Simulation summary

## Rb<sub>6</sub>Bi<sub>2</sub>O (space group No. 148)
r²SCAN results
mass per unit volume: 4.40 g/cm^3
ΔE vs. competing phases: 99 meV atom⁻¹
cohesive energy per atom: 1.96 eV per atom

## NaIrSe<sub>2</sub> (0001) surface (space group No. 166)
r2SCAN+rVV10 results
surface energy: 0.66 J m⁻²

## MgHfH<sub>4</sub> (space group No. 160)
r²SCAN results
mean atomic volume: 8.6 A^3/atom

## LiVS<sub>2</sub> (space group No. 160)
r²SCAN results
mean atomic volume: 15.0 A^3/atom
experiment: LiVS2 (P-3m1): volume 15.19 Å³/atom (diffraction)

## ZrPtBe (space group No. 62)
r²SCAN results
mean atomic volume: 15.1 A^3/atom

## ZrTi<sub>3</sub>O<sub>8</sub> (space group No. 13)
HSEsol results
mean atomic volume: 10.2 A^3/atom

## KMo<sub>2</sub>O<sub>4</sub> (space group No. 2)
HSE results
mean atomic volume: 13.8 A^3/atom

## KTlF<sub>2</sub> (space group No. 129)
rev-vdW-DF2 results
E<sub>f</sub>: -2.30 eV per atom

## Sr2HfO4 (space group P42/ncm), (001) surface
r²SCAN results
VBM depth below vacuum: 4.35 eV

## LaAg<sub>6</sub>Zn<sub>2</sub>In<sub>4</sub> (space group No. 72)
r²SCAN results
net magnetization: 0.00 Bohr magnetons per atom

## NiCuSi (space group No. 194)
r²SCAN results
bulk elastic modulus: 193 GPa

## V<sub>2</sub>BeSi<sub>3</sub> (010) surface (space group No. 20)
r²SCAN results
surface energy: 2.50 J m⁻²